Simulation summary

Task: estimate the r2SCAN result for Ni8Zn5HgGe2 [Cmmm].
Answer: DOS within ~0.4 eV of EF 0.477 states/eV per atom

Q: What does BLYP give for Si on the In site (Si_In) in damiaoite (In2Pt) (1-in-16 replacement) (remark: doubtful: it includes the strain energy of another functional's geometry)?
A: The substitution energy is 0.55 eV.

Task: estimate the HISS result for a (101)-oriented surface of Ni4CoFe5 [P4/m, no. 83] (8.9 Å thick layer) (remark: doubtful: the cells may be in different spin or electronic states, so their differences needn't come from the stated change).
Answer: magnetization M 2.11 Bohr magnetons per atom

Q: What does PET-OMat-S (machine-learned potential) give for Cu3Co7 [Amm2, no. 38]?
A: The θD from the mean sound velocity is 428.6 K.

Task: estimate the HISS result for a (100)-oriented surface of ZnLiKO2 [C2/m, no. 12] (9.3 Å thick layer).
Answer: calculated energy band gap 3.41 eV

Q: What does r2SCAN give for AlAgS2 [Pna21, no. 33]?
A: The volume is 21.3 Å^3/atom.
As measured, AlAgS2 (P3m1) has a volume of 18.14 Å³/atom (diffraction).

Task: estimate the PBEsol result for a (100)-oriented surface of Ga2BAs3 [I-4m2, no. 119] (9.4 Å thick layer) (remark: doubtful).
Answer: vacuum work function 4.64 eV

Q: What does HSE06+D3(BJ) give for a 2D sheet of Pt4ZrS5Se5 [Cm, no. 8] (2-layer stack)?
A: The calculated direct gap Eg,dir is 1.467 eV and the mh* (harmonic average over directions) is 0.802 mₑ.

Task: estimate the HSE06 result for a neutral Ga antisite on the Na site (Ga_Na) (12-fold site) in GaNa5Ge2 [P21/m, no. 11] (32-atom simulation cell, with respect to the elemental phases) (remark: doubtful: it includes the strain energy of another functional's geometry).
Answer: formation enthalpy 0.90 eV

Task: estimate the LDA result for C on the N site (C_N) (6-fold site) in HfZnN2 [P3m1, no. 156] (1-in-18 replacement) (remark: doubtful: it includes the strain energy of another functional's geometry).
Answer: substitution energy 4.07 eV

Task: estimate the r2SCAN result for a (110)-oriented surface of Zn4La [Cmcm, no. 63] (5.3 Å thick layer).
Answer: average nearest-neighbor distance 2.578 angstrom, vertical distance between the film's topmost and bottommost nuclei 2.963 angstrom and shortest nearest-neighbor distance 2.429 angstrom

Task: estimate the LDA result for ZnPt3Ti2 [C2/m, no. 12].
Answer: DOS within ~0.4 eV of EF 0.727 states/eV per atom and largest on-site spin moment 0.001 Bohr magnetons

Task: estimate the BEEF-vdW result for Ni on the Cu site (Ni_Cu) in Cu2CoLa8 [C2/m, no. 12] (1-in-6 replacement).
Answer: DOS within ~0.4 eV of EF 1.275 states/eV per atom

Q: What does vdW-DF-cx give for a neutral vacant Ga site (Va_Ga) in ordered In0.25Ga0.25Al0.5N [P-42c, no. 112] (periodic cell with 32 atoms)?
A: The net magnetic moment of the simulation cell (spin only) is 1 Bohr magnetons and the largest on-site spin moment is 0.241 Bohr magnetons.

Q: What does r2SCAN give for NiFe2As [I4/mmm, no. 139]?
A: The magnetization M is 1.49 Bohr magnetons per atom.

Q: What does r2SCAN+D3(BJ) give for a (110)-oriented surface of AgPtLa2Mg4 [Amm2, no. 38] (7.8 Å thick layer)?
A: The DOS within ~0.2 eV of EF is 0.712 states/eV per atom.

Q: What does r2SCAN+SOC give for Hf2ScN3 [P-3m1, no. 164] (remark: doubtful: it includes the strain energy of another functional's geometry)?
A: The ΔEf is -2.04 eV atom⁻¹.

Q: What does r2SCAN give for a (100)-oriented surface of NiNbSi [Pnma, no. 62] (9.3 Å thick layer)?
A: The calculated energy band gap is 0.00 eV.

Task: estimate the PET-OMat-S+D3(BJ) (machine-learned potential) result for Al2Ga4Ag6Se5S7 [P1, no. 1].
Answer: polycrystalline shear wave velocity 1.865 km/s and θD from the mean sound velocity 221.7 K

Task: estimate the r2SCAN result for Sc on the Pb site (Sc_Pb) in β-PbO2 (1-in-8 replacement) (remark: doubtful).
Answer: net magnetic moment of the simulation cell (spin only) 0.929 Bohr magnetons and largest on-site spin moment 0.134 Bohr magnetons

Task: estimate the HSE06 result for a (001)-oriented surface of Al2Au8Mg [C2/m, no. 12] (12.4 Å thick layer) (remark: doubtful: it includes the strain energy of another functional's geometry).
Answer: surface energy γ 1.04 J/m2

Task: estimate the MACE-MPA-0 (machine-learned potential) result for a (11-20)-oriented surface of Mn2YSi [R3m, no. 160] (7.7 Å thick layer).
Answer: surface energy γ 1.70 J/m2

Q: What does r2SCAN give for Ta on the vanadium site (Ta_V) in D022 Pd3V [I4/mmm, no. 139] (1-in-8 replacement)?
A: The DOS within ~0.4 eV of EF is 0.811 states/eV per atom, the spin polarisation in the vicinity of the Fermi level is 35.32 % and the largest on-site spin moment is 1.579 Bohr magnetons.

Q: What does r2SCAN+D3(BJ) give for a (010)-oriented surface of ordered Ga0.8Al0.2As [Cm, no. 8] (8.1 Å thick layer)?
A: The EA is 3.97 eV.